At the r2SCAN+D3(BJ) level, OsO₂Cl₂ (space group I4/mmm) shows a net spin moment of 0.2 μB/atom.
At the HSE06+D3 level, the Ag_Li defect in LiH₃NI (space group P2₁) (1/12 substitution) shows a unit-cell parameter a of 4.502 Å, a cell length b of 5.983 Å, a cell parameter along the c axis of 7.453 Å, an average distance from the impurity site to its closest neighbour of 2.316 Å and a change in cell volume per atom of 0.658 %.
At the HSE06 level, half-Heusler TiPtGe (space group F-43m) shows a theoretical widest band gap in the vicinity of the Fermi level of 1.642 eV and a theoretical energy separation between the highest filled and lowest empty states of 1.642 eV.
According to PBEsol, Hf₃Ti₂C₂N₃ (space group Imm2) has a theoretical bandgap energy of 0.0 eV.
At the r²SCAN level, a (010)-oriented surface of α-PbO2-type MgF₂ (5.6 Å slab) shows a VBM depth below vacuum of 9.1 eV.
At the r²SCAN level, a neutral Ag-on-Bi antisite in Cs4Ag2PBi (space group Amm2) (32-atom cell, from the pure elements) shows a ΔE_f of 2.6 eV.
At the rev-vdW-DF2 level, the Te_I defect in La₂GeI₂ (space group R3̄m) (Te doping level: 12.5%) shows a unit-cell parameter a of 4.441 Å, a cell parameter along the c axis of 32.41 Å, an average distance from the dopant site to its 3 nearest neighbors of 3.133 Å and a change in cell volume per atom of -0.474 %.
At the r²SCAN level, Li₃MoO₃F₃ (space group R3) shows a heat of formation of -2.8 eV/atom.
At the PET-OMAD-S (machine-learned potential) level, the neutral V_Mg defect in MgRhCu₂ (space group P4/mmm) (relative to the pure elements, supercell of 32 atoms) shows a ΔE_f of 2.7 eV.
At the v2-sregTM level, a (001)-oriented surface of Sc₂TaNbGe₂ (space group P4̄m2) (14.7 Å slab) shows a near-Fermi-level density of states (DOS, window half-width ≈ 0.2 eV) of 0.866 states/eV per atom.
At the PBEsol level, a (110)-oriented surface of Mg₂STe (space group I4̄2d) (6.4 Å slab) shows a theoretical bandgap energy of 2.4 eV.
At the PET-OMAD-S (machine-learned potential) level, the Sn_Ti defect (site 4 of 4) in HfZr₂Ti₅N₄ (space group Pmm2) (1/15 substitution) shows a ΔE_sub of 3.2 eV.
According to r2SCAN+rVV10, the neutral V_Zr defect (site 2 of 5) in HfZr₁₂Zn₃ (space group P4/mmm) (relative to the pure elements, supercell of 32 atoms) has a ΔE_f of 1.7 eV.
According to HSE06, the (11-20) surface of CsScS2 (space group P63/mmc) (7.7 Å film) has a VBM depth below vacuum of 4.7 eV.
According to SevenNet-0 (machine-learned potential), the Sn_In defect (next to 4 As) in In₅As₃S₃ (space group Pm) (1/15 substitution) has a ΔE_sub of 0.4 eV.
At the HSE06 level, the Sb_Se defect in Ba₃SeF₃ (space group R3̄) (1/4 substitution) shows a theoretical widest band gap in the vicinity of the Fermi level of 0.479 eV, a theoretical energy separation between the highest filled and lowest empty states of 0.232 eV, a net μ_spin per cell of 1 μB and a largest single-site spin moment (m_max) of 0.021 μB.
At the DD-PBE0 level, the neutral Zrᵢ defect in Cs₂ZrCl₆ (space group Fm3̄m) (supercell of 36 atoms) (remark: doubtful: the k-mesh, or the interpolation on it, may be too coarse) shows a theoretical widest band gap in the vicinity of the Fermi level of 3.131 eV. Experimentally, Cs2ZrCl6 (Fm-3m) has an optical gap of 4.77 eV (nanostructure, UV-visible absorption onset).
According to HSE06, Sn₃GeO₈ (space group C222) has a theoretical widest band gap in the vicinity of the Fermi level of 3.260 eV and a theoretical energy separation between the highest filled and lowest empty states of 3.260 eV.
At the HSE06 level, a (010)-oriented surface of Ag₂HgGeSeTe₃ (space group Cm) (13.3 Å slab) shows a VBM depth below vacuum of 5.9 eV.
According to r2SCAN+rVV10, a (100)-oriented surface of Ga₂BN₃ (space group Imm2) (7.4 Å slab) has a CBM depth below vacuum of 3.5 eV.
According to PBEsol, the neutral V_Th defect in Na₂ThAs₂ (space group P3̄m1) (supercell of 45 atoms) (remark: doubtful: the cell isn't fully relaxed) has a net μ_spin per cell of 0.000 μB and a largest single-site spin moment (m_max) of 0.000 μB.
At the WC level, the Hf_Ta defect (site 4 of 4) in Ta₄Cr₂C₃ (space group P3m1) (1/16 substitution) shows a near-Fermi-level density of states (DOS, window half-width ≈ 0.4 eV) of 0.465 states/eV per atom.
According to HSEsol, Ta₂MoWS₈ (space group Pmm2) has a theoretical bandgap energy of 0.0 eV.
According to PBEsol, a (100)-oriented surface of CuGa₂AsSe₂ (space group Cmc2₁) (11.9 Å slab) has a specific surface energy of 0.3 J/m².
According to rVV10, NaAlP₂Se₆ (space group C2) has a lowest Γ-point phonon frequency excluding acoustic modes (imaginary reported as negative) of 55.42 cm⁻¹.
According to PBEsol, the Al_Si defect (site 1 of 2) in HfSiC₂ (space group P6₃mc) (Al doping level: 8.33%) (remark: doubtful: the k-mesh, or the interpolation on it, may be too coarse) has a net μ_spin per cell of 0.372 μB and a largest single-site spin moment (m_max) of 0.015 μB.
According to PBEsol, a (112̄0)-oriented surface of Pt₄Cu₃Al₃ (space group P3m1) (4.2 Å slab) has a workfunction of 4.9 eV.
According to HSE06, Ti4AgAl5 (space group P4/mmm) has a theoretical bandgap energy of 0.0 eV.
According to HSE06, the (100) surface of BaCaLa (space group P4/nmm) (9.8 Å film) has a near-Fermi-level density of states (DOS, window half-width ≈ 0.2 eV) of 1.186 states/eV per atom.
According to r²SCAN, a (010)-oriented surface of Cs₂PdBi₂ (space group Cmcm) (15.1 Å slab) has a CBM depth below vacuum of 1.7 eV.
At the HSE06 level, the (100) surface of MnPt7Si2 (space group I4/mmm) (3.9 Å film) (remark: not the ground state; doubtful: it includes the strain energy of another functional's geometry) shows a specific surface energy of 1.9 J/m².
According to r2SCAN+rVV10, an isolated sheet of CoSb₂F₁₂ (space group P1̄) (1-layer slab) has a net spin moment of 0.2 μB/atom.